PBE0 run on As2 Cs1 F8 Rb1 (space group C2, monoclinic) finished: calculated VBM–CBM gap = 6.95 eV
HISS run on As1 In3 P1 Sb1 (space group P3m1, trigonal) finished: calculated VBM–CBM gap = 0.27 eV
HSE06 hybrid DFT run on dilithium peroxide (space group P4₂/mnm, tetragonal), at a pressure of 6 GPa finished: calculated VBM–CBM gap = 5.54 eV [experiment: LiO (P63/mmc) at ambient pressure: optical gap 3.0 eV (powder, 295 K, UV/Vis diffuse reflectance)]
HISS run on SnGe6C (space group Cm) finished: calculated VBM–CBM gap = 0.00 eV